With DFT (r2SCAN), we obtain for Ni2PtPdSi4 in Pm (+1.5% [010] uniaxial strain) a density of states within about 0.2 eV of the Fermi energy of 0.240 states/eV per atom, a strain energy of 1.012 meV per atom and an axial stress under uniaxial loading (tensile positive) of 1.794 GPa. Calculations on SnSiGe2 in Pm (+3% shear strain between [001] and [010]) with DFT-PBE yield a strain energy of 2.553 meV per atom and a shear stress component of 1.070 GPa. With DFT (LDA), we obtain for 1T-PtS2 in P-3m1 (remark: doubtful: it relaxed to a cell whose proportions differ from the given one's by over 8%) a softest optical mode frequency at q = 0 (negative if unstable) of 293.2 cm-1. Calculations on 3C-SiC ((001) biaxial strain, ε∥ = -3%, ε⊥ = 0) with EDIP (force field) (remark: without LO-TO splitting) yield a top zone-centre optical mode of 1137 cm-1. When unstrained SiC (3C (zinc blende), F-43m) is measured, the highest zone-centre phonon is 797.5 cm⁻¹ (292 K, FTIR reflectance).